First-principles data

Task: estimate the Stillinger-Weber (force field) result for ordered CdS0.5Se0.5 [R3m, no. 160].
Answer: average volume per atom 26.2 Å^3/atom

Task: estimate the DFT (PBEsol) result for BaZrO3 (barium zirconate) [Cmmm, no. 65] (in the PbZrO3 lattice) (remark: without LO-TO splitting).
Answer: highest-frequency Γ mode without LO–TO splitting 548 cm⁻¹
In the lab, unstrained BaZrO3 (cubic perovskite, Pm-3m) shows a highest zone-centre phonon of 520 cm⁻¹ (ceramic, IR spectroscopy).

Task: estimate the PBE+D3(BJ) result for CuC5N3H4S [P21, no. 4] (-0.5% isotropic strain within the (001) plane).
Answer: longest Cu bond length in the first coordination shell 1.984 angstrom and lattice strain perpendicular to the (001) planes 0.623 %

Task: estimate the DFT (PBEsol) result for MgZn2O3 [Cm].
Answer: average volume per atom 11.9 Å^3/atom

Task: estimate the PET-OMat-S (machine-learned potential) result for TiNbW2Co8 [P3m1, no. 156] (+1.5% isotropic strain within the (11-20) plane).
Answer: strain energy per atom 6.346 meV atom⁻¹ and ⟨σ∥⟩ (tension positive) 5.321 GPa

Task: estimate the PET-MAD-S 1.6 (machine-learned potential) result for W4Ge3Si5 [Cm].
Answer: B0 192 GPa

Task: estimate the DFT (PBE) result for ordered Ge0.5Si0.5C [P63mc, no. 186] (remark: without LO-TO splitting).
Answer: highest-frequency Γ mode without LO–TO splitting 860 cm⁻¹

Task: estimate the DFT (PBE) result for CdTe (cadmium telluride).
Answer: average volume per atom 36.4 Å^3/atom
In the lab, it shows a volume of 34.01 Å³/atom (diffraction).

Q: What does PBE+U give for K2CoF4 (potassium tetrafluorocobaltate(II)) [Fmmm, no. 69]?
A: The net spin moment is 0.00 μB/atom.

Q: What does DFT (PBE) give for monoclinic hafnium oxide [P21/c, no. 14]?
A: The average volume per atom is 11.7 Å^3/atom.
In experiments on it, the volume is 11.53 Å³/atom (diffraction).

Task: estimate the DFT (PBEsol) result for rutile SnO2 [P42/mnm].
Answer: average volume per atom 12.1 Å^3/atom
Experimentally, it has a volume of 11.92 Å³/atom (diffraction).

Q: What does DFT (PBEsol) give for CaPbTi2O6 [Pmm2, no. 25] (-1.5% [010] uniaxial strain)?
A: The strain energy per atom is 1.155 meV atom⁻¹ and the tension-positive uniaxial stress is -1.967 GPa.